Simulation summary

formula & space group & case & theory & remark & result & experiment \\
\hline
Hf$_{2}$Mn$_{3}$Si & P6$_{3}$/mmc & - & r2SCAN & the magnetic order is undecided & net magnetic moment μ 0.2 μB per atom & - \\
FeGe$_{3}$Y$_{3}$ & C2/m & - & r2SCAN & - & net magnetic moment μ 0.0 μB per atom & - \\
GaLuO$_{4}$Zn & R3m & - & r²SCAN0 & - & V/N 12 Å3/atom & - \\
dolomite-type B$_{2}$MgO$_{6}$Sn & - & - & Boltzmann equation in r²SCAN & - & proportion of κ$_{L}$ due to wave-like phonon tunnelling at 300 K (Boltzmann equation, r2SCAN) 1.57 %; κ$_{L}$,max/κ$_{L}$,min at 300 K (r2SCAN, BTE) 1.45; lowest directional κ$_{L}$ at 300 K (r2SCAN, phonon BTE) 12.16 W/(m·K); mean relative phonon linewidth at 300 K (BTE, r2SCAN) 0.78 %; lattice thermal conductivity (κ$_{xx}$ + κ$_{yy}$ + κ$_{zz}$)/3 at 300 K (r2SCAN, BTE) 15.82 W/(m·K); direction-averaged κ$_{L}$ (r2SCAN, 300 K, 20 nm grains) 5.29 W/(m·K) & - \\
GeHoTi & P4/nmm & - & r2SCAN & 4f moments left out & net magnetic moment μ 0.2 μB per atom & - \\
As$_{2}$Hf & Pnma & - & r2SCAN & - & modulus of rigidity 80 GPa; tensile modulus 198 GPa & - \\
Ag$_{2}$AlGaS$_{4}$ & I-4 & temperature: 300 & HSE06 & - & lattice thermal conductivity along the most conductive direction at 300 K from the Boltzmann transport equation with HSE06 1.37 W/(m·K); Tr(κ$_{L}$)/3 of the isotope-pure crystal at 300 K from the phonon Boltzmann equation with HSE06 1.30 W/(m·K); 4-phonon scattering normalised by total scattering for heat-transporting modes at 300 K (phonon Boltzmann equation, HSE06 hybrid DFT) 27.4 %; mean free path above which phonons carry half of the heat at 300 K (Boltzmann transport, HSE06) 40.9 nm; a-axis lattice thermal conductivity at 300 K (BTE, HSE06) 1.37 W/(m·K); lattice thermal conductivity along the b axis at 300 K from the Boltzmann transport equation with HSE06 1.37 W/(m·K) & - \\
eskolaite (Cr$_{2}$O$_{3}$) & - & - & r²SCAN+U & - & largest atom-resolved magnetic moment 2.40 Bohr magnetons; net magnetization 0.00 T; energy change from FM to the most stable non-FM ordering -46 meV per magnetic atom & ordered moment 2.48 μB (for Cr, by spherical neutron polarimetry) \\
NaTaN2 & Fd-3m & (100) surface & r²SCAN+rVV10 & - & surface formation energy 1.1 J/m² & - \\
CuF$_{6}$Ge & P-1 & - & Boltzmann equation in r²SCAN & - & proportion of κ$_{L}$ due to wave-like phonon tunnelling at 300 K (Boltzmann equation, r2SCAN) 7.16 %; mean relative phonon linewidth at 300 K (BTE, r2SCAN) 2.86 % & - \\
NdCo4B & P6/mmm & - & r2SCAN & - & modulus of rigidity 72 GPa; tensile modulus 187 GPa & - \\
As$_{3}$O$_{12}$SbW$_{2}$ & Pm & - & perturbation theory (r²SCAN) & - & AMSET input high-frequency relative permittivity 4.7 & - \\
Cu$_{3}$O$_{4}$Y & Pm-3n & - & r2SCAN & - & V/N 11 Å3/atom & - \\
Se$_{5}$Sn & C2/m & - & strained cells' levels (r²SCAN, without spin-orbit coupling) & - & CBM deformation potential E$_{def}$ 2.1 eV & - \\
In$_{5}$S$_{8}$Tl & Cm & - & r²SCAN+rVV10 & - & compression modulus 45 GPa & - \\
CuKMnSe$_{3}$(210) & P2$_{1}$/m & - & r2SCAN & - & surface formation energy 0.3 J/m² & - \\
CdCu$_{2}$GeS$_{3}$Se & Cm & - & r2SCAN & - & mass per unit volume 4.93 g/cm3; formation energy with respect to competing phases 13 meV atom⁻¹; energy of cohesion 3.50 eV atom⁻¹ & - \\
As$_{2}$Rh$_{3}$Y & C2/m & - & r²SCAN, with independent particles & - & 193 nm k value of the film 1.76; film n at 193 nm 1.92 & - \\
AgCdTe$_{3}$Tl & Cm & - & r2SCAN & - & net magnetic moment μ 0.0 μB per atom & - \\
Cd$_{2}$CuGaTe$_{4}$ & I-42m & - & r2SCAN & - & optical dielectric constant calculated with r2SCAN 9.49 & - \\
BaDy$_{2}$O$_{4}$ & Pnma & - & PBE0 & - & mass per unit volume 8.05 g/cm3; formation energy with respect to competing phases -19 meV atom⁻¹ & - \\
Mo$_{2}$Na$_{2}$O$_{7}$ & Cmce & - & Slack's formula on r²SCAN's elastic constants & - & phonon thermal conductivity at T = 300 K (Slack model) 1.1 W/(m·K) & - \\
B$_{2}$MgNi$_{5}$(101) & Immm & spin polarisation off & r2SCAN & - & surface formation energy 2.3 J/m² & - \\
Si$_{2}$Ta$_{3}$(221) & P4/mbm & - & r2SCAN & - & surface formation energy 2.2 J/m² & - \\